First-principles data

[r2SCAN+SOC] D022 NbPd3 (space group I4/mmm), -0.5% biaxial strain in the (110) plane: volume = 15.2 Å³ per atom; vs experiment: unstrained NbPd3 (I4/mmm): volume = 14.90 Å³/atom (diffraction)
[r2SCAN+D3(BJ)] BiSb3P4Se4 (space group #1): lowest optical phonon at the zone centre (negative if imaginary) = 29.02 cm⁻¹
[HSE06+D3] BClBrI (space group #11): shortest distance from B to its first shell of neighbours = 1.728 Å, longest distance from B to its first shell of neighbours = 2.113 Å
[MACE-MPA-0 (machine-learned potential)] PdBaO3 (space group #194): volume = 15.4 Å³ per atom
[DFT (PBEsol)] alpha-SnS (space group Pnma), -2.25% uniaxial strain along [010], other dimensions held: calculated band gap = 0.28 eV; vs experiment: unstrained SnS (orthorhombic layered, Pnma): band gap = 1.15 eV (80 K, optical absorption)
[DFT (PBEsol)] BiCuSrF (space group #129): density of states within about 0.2 eV of the Fermi level = 0.188 states/eV per atom, shear modulus (Hill average) = 20.70 GPa, Young's modulus (Hill average) = 54.95 GPa, elastic constant C11 = 72.00 GPa, elastic constant C12 = 50.28 GPa, elastic constant C13 = 41.92 GPa
[DFT (PBEsol)] Fe5SiAs (space group P4/mmm), -3% biaxial strain in the (001) plane, other dimensions held: calculated band gap = 0.00 eV
[hybrid DFT (HSE06)] ZnAuTa2 (space group #123): lowest optical phonon at the zone centre (negative if imaginary) = 91.18 cm⁻¹
[optB88-vdW] Ir7Ti (space group #225): volume = 14.6 Å³ per atom
[PET-OMat-S (machine-learned potential)] NiCa2 (space group #140): shear modulus (Hill average) = 18.77 GPa, Young's modulus (Hill average) = 47.76 GPa, elastic constant C11 = 67.24 GPa, elastic constant C12 = 22.38 GPa, elastic constant C13 = 21.54 GPa, elastic constant C33 = 51.72 GPa
[mTASK] Al2PAsO8 (space group #65): calculated smallest direct gap = 3.775 eV
[hybrid DFT (HSE06)] Co2ZrLa (space group #123) (remark: without LO-TO splitting): highest zone-center phonon = 205 cm⁻¹